Calculated properties

| formula | symmetry | case | method | remark | top optical phonon [cm-1] | expt. |
|---|---|---|---|---|---|---|
| InGaP2 | P3m1 | - | DFT (PBEsol) | without LO-TO splitting | 352 | InGaP2 (alloy, F-43m): highest zone-centre phonon = 372 cm⁻¹ (infrared transmission) |
| V3IrGeSi3 | R3 | - | HSE06 hybrid DFT | without LO-TO splitting | 442 | - |
| ZnSiN2 | I-42d | -1% biaxial strain in the (110) plane | r2SCAN meta-GGA | without LO-TO splitting | 910 | - |
| LaHS2 | P21/m | -1% uniaxial strain along [100] | HISS | without LO-TO splitting | 2783 | - |
| Ru3Sb2 | P-3m1 | - | DFT (PBEsol) | without LO-TO splitting | 247 | - |
| InGa2Al3Sb6 | P3m1 | at 3 GPa | DFT (PBEsol) | without LO-TO splitting | 341 | - |
| calcium thioaluminate (CaAl2S4) | R-3m | - | vdW-DF3-opt2 | without LO-TO splitting | 575 | - |
| Be2CdZn3Te6 | P3m1 | - | PET-OMat-S (machine-learned potential) | without LO-TO splitting | 474 | - |
| B8 baria | - | +2% biaxial strain in the (10-10) plane, other dimensions held | r2SCAN meta-GGA | without LO-TO splitting | 413 | unstrained BaO (Fm-3m): highest zone-centre phonon = 146 cm⁻¹ (infrared TO mode) |
| Y2Ga3Al3 | Pmmm | - | MACE-MPA-0 (machine-learned potential) | without LO-TO splitting | 259 | - |
| SnF2Cl2 | P2/c | at 4.5 GPa | r²SCAN+D3(BJ) | without LO-TO splitting | 504 | - |
| Si13C | I-4m2 | - | DFT (PBEsol) | without LO-TO splitting | 542 | - |
| MgCd2ZnSe4 | R3m | on the lattice of MgCd2ZnS4 | MACE-MPA-0 (machine-learned potential) | without LO-TO splitting | 355 | - |
| wurtzite indium mononitride | - | +1.5% shear strain between [1-100] and [0001] | rev-vdW-DF2 | without LO-TO splitting | 560 | InN (F-43m): highest zone-centre phonon = 457 cm⁻¹ (film, Raman scattering) |
| Tl3NbO4 | Imm2 | - | MACE-MPA-0 (machine-learned potential) | without LO-TO splitting | 750 | - |
| SnSi3 | P-4m2 | - | GFN1-xTB (tight binding) | without LO-TO splitting | 455 | - |